formula	space group	functional	result	measured
Ir$_{3}$TiCa$_{2}$	No. 194	r2SCAN meta-GGA	states at Fermi level with spin-orbit coupling 0.80 per eV per atom; cohesive energy with spin-orbit coupling 5.32 eV/atom	-
Rh$_{3}$PtSe$_{8}$	No. 12	r²SCAN+rVV10	colour CIELAB (L*) 75; colour CIELAB (a*) -1; colour CIELAB (b*) -4; colour CIELAB (C*) 4	-
BiGa$_{2}$Pt$_{3}$	No. 63	r2SCAN meta-GGA	states at the Fermi level 0.37 per eV per atom	-
La3CoGa10	Pmmm	r2SCAN meta-GGA	energy of formation -0.61 eV/atom	-
Cs$_{6}$HF$_{5}$	No. 12	r²SCAN+rVV10	distance to the next valence band 2.40 eV	-
jadarite LiNaHSiB$_{3}$O$_{8}$	-	r2SCAN meta-GGA	volume 9.8 Å³/atom	volume = 9.90 Å³/atom (298 K, diffraction)
AlNb$_{3}$C$_{2}$	No. 194	r2SCAN meta-GGA	mean Bader charge (Nb) 1.29 e; mean Bader charge (Al) -0.23 e; mean Bader charge (C) -1.82 e	-
MgH$_{4}$C$_{4}$O$_{6}$	No. 23	r²SCAN shifted to the HSE06 gap	refractive index at 589 nm (along a) 1.60; refractive index at 589 nm (along b) 1.71; refractive index at 589 nm (along c) 1.57	-
PdCoRb$_{2}$Cl$_{6}$	No. 166	r²SCAN+U	field gradient Vzz (Rb) 0.022 ×10²¹ V/m²; field gradient's asymmetry (Rb) 0.00; quadrupole coupling size (Rb) 0.070 MHz; highest NQR line (Rb) 0.035 MHz; field gradient Vzz (Co) 8.34 ×10²¹ V/m²; field gradient's asymmetry (Co) 0.00	-
C$_{28}$H$_{16}$N$_{10}$NiS$_{4}$	No. 82	r²SCAN+rVV10	volume 11.4 Å³/atom	-
MgH$_{2}$P$_{2}$O$_{6}$·4H$_{2}$O	No. 2	r²SCAN+rVV10	hole mass (at 8° from b) 1.6 m_e; hole mass (at 16° from the normal to the bc plane) 4.5 m_e	-
Ta$_{2}$FeMg$_{2}$O$_{8}$	No. 15	r²SCAN+U	field gradient Vzz (Mg) 1.54 ×10²¹ V/m²; field gradient's asymmetry (Mg) 0.57; quadrupole coupling size (Mg) 7.43 MHz; highest NQR line (Mg) 2.11 MHz; field gradient Vzz (Fe) 16.1 ×10²¹ V/m²; field gradient's asymmetry (Fe) 0.18	-
AlCaSi	No. 194	r2SCAN meta-GGA	states at the Fermi level per eV per atom of its element (Ca 3d) 0.49; states at the Fermi level per eV per atom of its element (Al 3p) 0.27; states at the Fermi level per eV per atom of its element (Si 3p) 0.15	-
Al$_{4}$RhBa	No. 51	r2SCAN meta-GGA	mean Bader charge (Ba) 1.14 e; mean Bader charge (Rh) -4.43 e; mean Bader charge (Al) 0.82 e	-
ZnCu$_{2}$Mg	No. 225	r2SCAN meta-GGA	energy of formation -0.09 eV/atom	-
SnGe2Si	I-42d	r2SCAN meta-GGA	mean Bader basin volume (Sn) 27.9 Å³; mean Bader basin volume (Ge) 25.4 Å³; mean Bader basin volume (Si) 19.8 Å³	-
IrCr$_{2}$B$_{2}$	No. 63	r2SCAN meta-GGA	volume 9.9 Å³/atom	-
reppiaite (Mn$_{5}$V$_{2}$O$_{12}$H$_{4}$)	-	r²SCAN+U	electrons per atom (filled shells, H 1s) 0.3; band centre from the valence band top (filled shells, H 1s) -7.54 eV	-
Al$_{7}$S$_{10}$	No. 155	HSE06 hybrid DFT	calculated least direct gap 3.69 eV; calculated band gap with spin-orbit coupling 3.68 eV	-
PtPdCl$_{6}$	No. 12	r²SCAN+rVV10	nearest neighbours (Pd–Cl) 2.33 Å; nearest neighbours (Pt–Cl) 2.34 Å	-
La8Sn5S	I-4	r2SCAN meta-GGA	nearest neighbours (La–S) 3.06 Å; nearest neighbours (La–Sn) 3.21 Å	-
Al$_{4}$Zn$_{2}$Sc$_{3}$	No. 12	r2SCAN meta-GGA	elastic constant (C11) 190 GPa; elastic constant (C12) 45.0 GPa; elastic constant (C13) 27.2 GPa; elastic constant (C22) 201 GPa; elastic constant (C23) 45.9 GPa; elastic constant (C33) 180 GPa	-
TcRb$_{2}$H$_{9}$	No. 189	r2SCAN meta-GGA	energy above hull 0.0 meV/atom; cohesive energy 2.67 eV/atom; density 2.81 g/cm³	-
Zr$_{4}$MnS$_{8}$	No. 166	r2SCAN meta-GGA	energy of formation -1.69 eV/atom	-
Ni$_{4}$Sc$_{5}$Y	No. 123	r2SCAN meta-GGA	wavelength (dip in reflectance) 450 nm; reflectance (dip in reflectance) 36 %	-
AlGaZn$_{2}$Ba	No. 119	r2SCAN meta-GGA	permittivity at 633 nm (ε1) -5.8; permittivity at 633 nm (ε2) 20	-
C$_{28}$H$_{22}$Cl$_{2}$N$_{4}$O$_{8}$Re$_{2}$	No. 2	r²SCAN + SOC	valence spin splitting 0.00 meV; valence spin splitting coefficient α 0.00 eV Å; conduction spin splitting 0.00 meV; conduction spin splitting coefficient α 0.00 eV Å	-
NpMgKCl$_{6}$	No. 163	r²SCAN+U	band centre from the valence band top (filled shells, Cl 3p) -3.07 eV	-
NaK$_{3}$Br$_{4}$	No. 65	r²SCAN+rVV10	field gradient Vzz (Na) 0.118 ×10²¹ V/m²; field gradient's asymmetry (Na) 0.20; quadrupole coupling size (Na) 0.296 MHz; highest NQR line (Na) 0.149 MHz	-
Ni$_{2}$ZrMg	No. 225	r2SCAN meta-GGA	log moment slope with log volume 7.58; hydrostatic bulk modulus 128 GPa	-
AgPtSr$_{2}$	No. 38	r2SCAN meta-GGA	calculated band gap 0.00 eV	-
La4C2Cl5	Immm	r²SCAN+rVV10	mean Bader charge (La) 1.71 e; mean Bader charge (C) -1.40 e; mean Bader charge (Cl) -0.81 e	-